Computed values

KNiO2 (C2/m) was studied in DFT (r2SCAN), where its shear modulus μ equals 20 GPa and its modulus of elasticity equals 51 GPa.
Within DFT (r2SCAN), CaIn2O2 (No. 164) is found to have a ΔHf of -1.6 eV per atom.
LiTi2Co2Rh4Sn3 (No. 164) was studied in DFT (r2SCAN), where its ΔHf equals -0.6 eV per atom.
ScCo5Si2 (P4/mmm) (double counting: fixed, bands: pbesol, kelvin: 600) was studied in PBEsol+DMFT at 600 K with a fixed double counting, paramagnetic, where its Eg (DMFT, paramagnetic) equals 0.0 eV, its mass enhancement m*/m from DFT+DMFT equals 2.58, its coefficient of the T-linear electronic heat capacity per formula unit in DMFT equals 96.9 mJ/(mol K²), its largest long-time local moment (z component, paramagnetic DMFT) equals 1.19 μB and its largest instantaneous local magnetic moment along one axis from DMFT equals 1.69 μB.
GeSe3 (No. 9) was studied in r²SCAN+rVV10, where its magnetic moment per atom equals 0.0 μ_B/atom.
Within DFT (r2SCAN), ZnTaN2 (No. 166) is found to have an average volume per atom of 12 Å3/atom.
W3In (P4/nmm) was studied in DFT (r2SCAN), where its average volume per atom equals 18 Å3/atom.
Within r²SCAN+rVV10, Bi4O5S (No. 29) is found to have a magnetic moment per atom of 0.0 μ_B/atom.
TiP (No. 225) was studied in r²SCAN+rVV10, where its ΔHf equals -1.2 eV per atom. Experiment gives TiP (hexagonal, P63/mmc) a formation enthalpy of -283 kJ/mol (298 K).
Within r²SCAN+DMFT at 600 K with a fixed double counting, TaVMn2 (No. 225) (double counting: fixed, bands: r2scan, kelvin: 600) is found to have a magnetic-ion character at the poorer band edge in DMFT, set to 0 if gapless or if a wide band determines the gap of 0.00 %.
Within DFT (r2SCAN), PbGe2O6 (No. 60) is found to have a ΔHf of -1.5 eV per atom.
Within r²SCAN+U, CuNbO3 (No. 161) is found to have an average volume per atom of 11 Å3/atom. Experimentally, CuNbO3 (C2/m) has a volume of 13.54 Å³/atom (diffraction).